Calculated properties

CuGaO2 (P3m1) by LDA+U => calculated band gap E_g 0.0 eV; vs expt.: CuGaO2 (delafossite): optical gap = 3.6 eV (direct absorption edge)
HfTi2Nb2N5 (R-3m), +2.4% uniaxial strain along [11-20] by PET-MAD-S 1.6 (machine-learned potential) => atomic volume 11 Å3/atom
NiCuAl2 (P4/mmm), +3% uniaxial strain along [001] by PBEsol => ⟨ε_⊥⟩ -1.145 %
PdFe5 (P-6m2) by LDA (VWN) => total magnetic moment per atom 0.5 μB per atom
MoNi (P4/mmm), +1.6% biaxial strain in the (001) plane by r2SCAN (remark: without LO-TO splitting) => top zone-centre optical mode 229 cm-1
Ba2FeMoSe6 (I4/m), at 4.5 GPa by r2SCAN+rVV10 => density of states within about 0.2 eV of the Fermi energy 0.800 states/eV per atom, spin polarization around the Fermi energy 7.02 %, largest atomic spin magnetic moment 2.844 μB
WZ AlAs, on the lattice of GaAs by PBE+D3(BJ) (remark: without LO-TO splitting) => top zone-centre optical mode 357 cm-1; vs expt.: unstrained AlAs (zinc blende, F-43m): highest zone-centre phonon = 363 cm⁻¹ (Raman)
Ti5Co4Sb4 (R3m) by PBE => total magnetic moment per atom 0.2 μB per atom
MnBiS2Cl (C2/m) by BLYP+U => electron band mass 0.47 mₑ
NiWO4 (P2/c), spins ferromagnetic by PBEsol => formation energy from the elements -1.7 eV/atom; vs expt.: NiWO4 (P2/c): formation enthalpy = -1130 kJ/mol, or -1.95 eV/atom (298 K, Kubaschewski's thermochemical tables)
CoMn (P-6m2) by PBE (remark: doubtful) => theoretical density 9.067 g/cm^3, average distance from each atom to its closest neighbor 2.435 Å, cell length a 2.470 Å, lattice parameter c 3.948 Å, average distance from the Mn site to its 12 nearest neighbors 2.452 Å
Sn (Ia-3), +2% uniaxial strain along [001] by GFN1-xTB (tight binding) => atomic volume 30 Å3/atom; vs expt.: unstrained Sn (I41/amd): volume = 27.06 Å³/atom (298 K, diffraction)